Within rVV10, the molybdenum rhenium telluride MoReTe4 (P-6m2) (3 GPa) is found to have a unit-cell edge length a of 3.593 Å, a lattice parameter c of 13.46 Å, a volumetric mass density of 8.746 g/cm³, an average nearest-neighbor distance of 2.735 Å, a shortest bond length from Te to its first coordination sphere of 2.716 Å and a maximum distance from Te to its first-shell neighbors of 2.755 Å.
ScAlO3 (R32) (+2% biaxial strain in the (0001) plane) was studied in DFT (PBE), where its unit-cell edge length a equals 5.213 Å, its lattice parameter c equals 13.51 Å, its volumetric mass density equals 3.759 g/cm³, its average nearest-neighbor distance equals 1.992 Å, its shortest bond length from O to its first coordination sphere equals 1.952 Å and its maximum distance from O to its first-shell neighbors equals 2.052 Å. In experiments on unstrained ScAlO3 (perovskite, Pnma), the density is 4.28 g/cm³.
the Zr-Cu-Pb compound Zr5CuPb3 (P63/mcm) (0.5 GPa) was studied in DFT (PBE), where its unit-cell edge length a equals 8.771 Å, its lattice parameter c equals 5.945 Å, its volumetric mass density equals 9.570 g/cm³, its average nearest-neighbor distance equals 2.862 Å, its shortest bond length from Cu to its first coordination sphere equals 2.710 Å and its maximum distance from Cu to its first-shell neighbors equals 2.972 Å.
Zn2SSe (P3m1) was studied in DFT (PBEsol), where its unit-cell edge length a equals 3.879 Å, its lattice parameter c equals 19.06 Å, its volumetric mass density equals 4.851 g/cm³ and its average nearest-neighbor distance equals 2.359 Å.
the barium strontium zirconium sulfide BaSrZr2S6 (P-6m2) (2 GPa) was studied in DFT (PBE), where its unit-cell edge length a equals 6.747 Å, its lattice parameter c equals 6.162 Å, its volumetric mass density equals 4.099 g/cm³, its average nearest-neighbor distance equals 2.712 Å, its shortest bond length from Ba to its first coordination sphere equals 3.375 Å and its maximum distance from Ba to its first-shell neighbors equals 3.604 Å.
the hafnium tantalum niobium carbide HfTaNb2C4 (P-6m2) ([0001] axis strained uniaxially by -2.25%) was studied in DFT (PBE), where its unit-cell edge length a equals 3.758 Å, its lattice parameter c equals 8.754 Å, its volumetric mass density equals 9.200 g/cm³, its average nearest-neighbor distance equals 2.162 Å, its shortest bond length from Ta to its first coordination sphere equals 2.164 Å and its maximum distance from Ta to its first-shell neighbors equals 2.170 Å.
Within DFT (PBE), Ta4NbWCN5 (Pm) (+0.75% uniaxial strain along [010]) is found to have a unit-cell edge length a of 5.204 Å, a cell parameter along the b axis of 2.935 Å, a lattice parameter c of 9.110 Å, a volumetric mass density of 12.92 g/cm³, an average nearest-neighbor distance of 2.078 Å and a shortest bond length from W to its first coordination sphere of 2.012 Å.
Within DFT (PBE), the potassium gold fluoride K2AuF4 (C2/m) (C2/m symmetry prior to optimization) is found to have a unit-cell edge length a of 12.40 Å, a cell parameter along the b axis of 3.635 Å, a volumetric mass density of 4.505 g/cm³, an average nearest-neighbor distance of 2.360 Å and a β (conventional cell) of 120.5 °.
Within DFT (PBE), the Mn-Fe-Co compound MnFeCo2 (P2/m) ([100] axis strained uniaxially by +1%) is found to have a unit-cell edge length a of 2.501 Å, a cell parameter along the b axis of 4.005 Å, a lattice parameter c of 4.700 Å, a volumetric mass density of 8.179 g/cm³, an average nearest-neighbor distance of 2.449 Å and a shortest bond length from Fe to its first coordination sphere of 2.443 Å.
In2GeSiO7 (Cm) was studied in DFT (PBEsol) (remark: doubtful), where its unit-cell edge length a equals 6.600 Å.
the Fe-Co-Ga compound FeCoGa2 (P4/mmm) ([110] axis strained uniaxially by -3.6%) was studied in DFT (PBEsol), where its unit-cell edge length a equals 2.795 Å, its lattice parameter c equals 5.819 Å, its volumetric mass density equals 9.294 g/cm³, its average nearest-neighbor distance equals 2.424 Å, its shortest bond length from Fe to its first coordination sphere equals 2.423 Å and its maximum distance from Fe to its first-shell neighbors equals 2.482 Å.
the hafnium tungsten oxide HfWO5 (Pm) (+1.5% equibiaxial strain in (100)) was studied in DFT (PBEsol), where its unit-cell edge length a equals 3.857 Å, its cell parameter along the b axis equals 3.852 Å, its lattice parameter c equals 6.656 Å, its volumetric mass density equals 7.553 g/cm³, its average nearest-neighbor distance equals 1.904 Å and its shortest bond length from W to its first coordination sphere equals 1.792 Å.
lanthanum lutetium oxide (C2/m) was studied in DFT (PBE), where its unit-cell edge length a equals 13.51 Å, its cell parameter along the b axis equals 3.709 Å, its lattice parameter c equals 6.602 Å, its volumetric mass density equals 8.241 g/cm³, its average nearest-neighbor distance equals 2.236 Å and its β (conventional cell) equals 118.2 °.
the tantalum niobium carbide TaNbC2 (P-6m2) (+1.5% equibiaxial strain in (0001)) was studied in DFT (PBE), where its unit-cell edge length a equals 3.101 Å, its lattice parameter c equals 11.45 Å, its volumetric mass density equals 10.38 g/cm³, its average nearest-neighbor distance equals 2.287 Å, its shortest bond length from Ta to its first coordination sphere equals 2.284 Å and its maximum distance from Ta to its first-shell neighbors equals 2.295 Å.
the potassium cobalt antimonide KCo4Sb12 (Im-3) was studied in DFT (PBE), where its unit-cell edge length a equals 9.203 Å.
Within DFT (PBE), the hafnium titanium tantalum nitride HfTi2Ta3N6 (Pmm2) is found to have a unit-cell edge length a of 3.104 Å, a cell parameter along the b axis of 4.378 Å, a lattice parameter c of 9.349 Å, a volumetric mass density of 11.78 g/cm³ and an average nearest-neighbor distance of 2.174 Å.
GeSi9 (R3m) was studied in DFT-LDA, where its unit-cell edge length a equals 3.842 Å, its lattice parameter c equals 47.00 Å, its volumetric mass density equals 2.699 g/cm³ and its average nearest-neighbor distance equals 2.345 Å.
Within DFT (PBEsol), calcium fluoride (Fm-3m) is found to have a unit-cell edge length a of 5.418 Å, a volumetric mass density of 3.260 g/cm³ and an average nearest-neighbor distance of 2.346 Å. When it is measured, a = 5.453 Å (single crystal) and the density is 3.2 g/cm³ (fluorite, specific gravity).
ruthenium tetraboride (Pnnm) ([100] axis strained uniaxially by +1.2%) was studied in DFT (PBE), where its unit-cell edge length a equals 4.814 Å, its cell parameter along the b axis equals 5.529 Å, its lattice parameter c equals 3.110 Å, its volumetric mass density equals 5.789 g/cm³, its average nearest-neighbor distance equals 1.807 Å and its shortest bond length from B to its first coordination sphere equals 1.730 Å.
Within DFT (PBEsol), the Rh-Cu-Al compound RhCuAl4 (I422) is found to have a unit-cell edge length a of 5.991 Å, a lattice parameter c of 5.003 Å, a volumetric mass density of 5.074 g/cm³, an average nearest-neighbor distance of 2.544 Å, a shortest bond length from Al to its first coordination sphere of 2.566 Å and a maximum distance from Al to its first-shell neighbors of 3.182 Å.
tetragonal tungsten trioxide (P4/ncc) (+1.2% equibiaxial strain in (001)) was studied in DFT (r2SCAN), where its unit-cell edge length a equals 5.283 Å, its lattice parameter c equals 7.910 Å, its volumetric mass density equals 6.975 g/cm³, its average nearest-neighbor distance equals 1.821 Å, its shortest bond length from W to its first coordination sphere equals 1.741 Å and its maximum distance from W to its first-shell neighbors equals 1.900 Å. Measurements on unstrained WO3 (P21/c) find a density of 7.16 g/cm³. Measurements on unstrained WO3 (P4/ncc) find a = 5.288, c = 7.863 Å (diffraction).
Within DFT (PBE), kesterite-type CZTS ([001] axis strained uniaxially by +1.6%) is found to have a unit-cell edge length a of 5.437 Å, a lattice parameter c of 11.11 Å, a volumetric mass density of 4.443 g/cm³, an average nearest-neighbor distance of 2.348 Å, a shortest bond length from Zn to its first coordination sphere of 2.372 Å and a maximum distance from Zn to its first-shell neighbors of 2.372 Å. Experimentally, unstrained Cu2ZnSnS4 (I-4) has a density of 4.404 g/cm³ (single crystal). Experimentally, unstrained Cu2ZnSnS4 (kesterite, I-4) has a = 5.424, c = 10.861 Å.
the cadmium zinc sulfide CdZn2S3 (I-4m2) (-2% equibiaxial strain in (001)) was studied in DFT (PBE), where its unit-cell edge length a equals 3.870 Å, its lattice parameter c equals 17.37 Å, its volumetric mass density equals 4.334 g/cm³, its average nearest-neighbor distance equals 2.388 Å, its shortest bond length from Zn to its first coordination sphere equals 2.357 Å and its maximum distance from Zn to its first-shell neighbors equals 2.363 Å.
Within DFT (PBEsol), Cd2Zn2S3Se (P3m1) (+1.5% equibiaxial strain in (0001)) is found to have a unit-cell edge length a of 4.035 Å, a lattice parameter c of 13.12 Å, a volumetric mass density of 4.764 g/cm³, an average nearest-neighbor distance of 2.415 Å, a shortest bond length from Zn to its first coordination sphere of 2.321 Å and a maximum distance from Zn to its first-shell neighbors of 2.421 Å.
the hafnium platinum selenide HfPtSe4 (C2/m) was studied in PBE+D3(BJ), where its unit-cell edge length a equals 13.19 Å, its cell parameter along the b axis equals 3.714 Å, its lattice parameter c equals 6.130 Å, its volumetric mass density equals 8.398 g/cm³, its average nearest-neighbor distance equals 2.576 Å and its β (conventional cell) equals 114.7 °.
Within DFT (PBE), the molybdenum tungsten oxide MoWO5 (I4mm) (15 GPa) is found to have a unit-cell edge length a of 5.261 Å, a lattice parameter c of 7.950 Å, a volumetric mass density of 5.430 g/cm³, an average nearest-neighbor distance of 1.835 Å, a shortest bond length from O to its first coordination sphere of 1.785 Å and a maximum distance from O to its first-shell neighbors of 1.872 Å.
Within DFT (PBE), Sn2GeSiO8 (Imm2) (-3.6% equibiaxial strain in (001)) is found to have a unit-cell edge length a of 6.289 Å, a cell parameter along the b axis of 6.322 Å, a lattice parameter c of 6.189 Å, a volumetric mass density of 6.292 g/cm³, an average nearest-neighbor distance of 1.860 Å and a shortest bond length from Si to its first coordination sphere of 1.771 Å.
the tantalum vanadium boride Ta3V3B8 (Cm) (-1.2% equibiaxial strain in (001)) was studied in DFT (r2SCAN), where its unit-cell edge length a equals 13.85 Å, its cell parameter along the b axis equals 3.019 Å, its lattice parameter c equals 6.393 Å, its volumetric mass density equals 9.973 g/cm³, its average nearest-neighbor distance equals 1.995 Å and its shortest bond length from Ta to its first coordination sphere equals 2.304 Å.
Within DFT (PBE), Pb3Se2Te (C2/m) (Immm configuration) is found to have a unit-cell edge length a of 7.760 Å, a cell parameter along the b axis of 13.41 Å, a lattice parameter c of 7.762 Å, a volumetric mass density of 7.923 g/cm³ and an average nearest-neighbor distance of 3.113 Å.
Within PBE+D3(BJ), In8TeSSe6 (R3m) (-3% biaxial strain in the (0001) plane) is found to have a unit-cell edge length a of 7.856 Å, a lattice parameter c of 25.68 Å, a volumetric mass density of 5.633 g/cm³, an average nearest-neighbor distance of 2.620 Å, a shortest bond length from Te to its first coordination sphere of 2.794 Å and a maximum distance from Te to its first-shell neighbors of 2.794 Å.
Within DFT (PBE), cubic perovskite BaNbO3 (Pm-3m) is found to have a unit-cell edge length a of 4.121 Å, a volumetric mass density of 6.602 g/cm³ and an average nearest-neighbor distance of 2.231 Å. When BaNbO3 (Pm-3m) is measured, a = 4.093 Å (perovskite, second of two samples, powder diffraction).
Zn6S2Se3Te (P3m1) was studied in DFT (r2SCAN), where its unit-cell edge length a equals 3.994 Å, its lattice parameter c equals 19.61 Å, its volumetric mass density equals 5.031 g/cm³ and its average nearest-neighbor distance equals 2.410 Å.